First-principles data

Crystal & Space group & System & Method & Result & measured \\
\hline
La12Sn5Se28 & P1 & (111) surface & r²SCAN+rVV10 & surface energy 0.63 J/m2 & - \\
Co$_{3}$Fe$_{2}$Ge (0001) & P-3m1 & - & r2SCAN & surface energy 2.18 J/m2 & - \\
monoclinic Cu2GeS3 & Cc & - & HSE06+D3 & calculated band gap 1.51 eV & band gap 1.65 eV (powder, 295 K, quantum-efficiency edge) \\
Li1 Nd2 O6 Ru1 & P2_1/c & - & r2SCAN & volume 12.0 Å³/atom & - \\
MnHf$_{24}$Si$_{15}$ & Imm2 & - & r2SCAN & largest atomic moment 3.22 μB; magnetisation 0.05 T; size of the spin polarisation at Fermi level 3 %; lead of parallel spins over the best other order 7 meV per magnetic atom & - \\
HgCa$_{2}$Se$_{3}$ & Cc & - & HSE06 & calculated band gap 2.53 eV & - \\
Zn$_{2}$CdMgTe$_{4}$ (001) & I-42m & - & r²SCAN+rVV10 & surface energy 0.48 J/m2 & - \\
perovskite MnCaO$_{3}$ & Pnma & - & r²SCANh & calculated band gap 2.40 eV & optical gap 1.55 eV (at room temperature, from the onset of optical conductivity) \\
InCu$_{3}$ & Pmmn & - & r2SCAN & net moment 0.00 μB/atom & - \\
Co2Si-type Ni$_{2}$Ge (100) & - & - & r2SCAN & adsorption energy of whole NH3 in r2SCAN -1.12 eV & - \\
AlCuP$_{2}$S$_{6}$ & P2$_{1}$/c & - & r²SCAN, averaged at 300 K, over all directions & mean hole mass 1.41 mₑ & - \\
Zn$_{3}$CdPd$_{6}$ & P2$_{1}$/m & - & r2SCAN & volume 14.7 Å³/atom & - \\
Ge$_{2}$P$_{2}$S$_{6}$ & Pc & - & r²SCAN+rVV10 & net moment 0.00 μB/atom & - \\
L21 SnTiNi$_{2}$ & - & - & r2SCAN & density 8.45 g/cm³; energy above competing phases 55 meV/atom; cohesive energy 4.74 eV/atom; states at Fermi level 0.58 per eV per atom & density 8.35 g/cm³ (AlCu2Mn type, powder, X-ray density) \\
AlInGeS & I2$_{1}$2$_{1}$2$_{1}$ & - & r2SCAN & net moment 0.00 μB/atom & - \\
Sn$_{3}$SrSe$_{4}$ & Pm & - & DD-r²SCANH with spin-orbit coupling & excess of the least direct gap over the band gap by DD-r2SCANH 0.05 eV & - \\
Sn$_{2}$As$_{2}$Te$_{5}$ & P-3m1 & - & HSE06 & calculated least direct gap 0.31 eV; calculated band gap with spin-orbit coupling 0.00 eV & - \\
PbRb$_{2}$O$_{3}$ (110) & Cmc2$_{1}$ & - & r²SCAN+rVV10 & semilocal electron affinity 1.55 eV; semilocal ionisation energy 3.46 eV & - \\
murchisite (Cr$_{5}$S$_{6}$) & P-31c & - & r2SCAN & energy of formation -0.98 eV/atom & - \\
Ga$_{2}$ZnSiN$_{4}$ & I-42m & - & r2SCAN & density 5.56 g/cm³; energy above competing phases 11 meV/atom; cohesive energy 4.67 eV/atom & - \\
V$_{3}$GaN$_{2}$ & P6$_{3}$/mmc & - & r2SCAN & largest atomic moment 1.07 μB; magnetisation 0.00 T; size of the spin polarisation at Fermi level 0.00 % & - \\
CuBF$_{5}$ & C2/c & - & r2SCAN & energy of formation -2.53 eV/atom & - \\
In2Se3 & P-3m1 & - & r²SCAN+rVV10 & shear modulus 18 GPa; Young's modulus 47 GPa & - \\
MgIr3 & Imm2 & (121) surface & r2SCAN & surface energy 2.29 J/m2 & - \\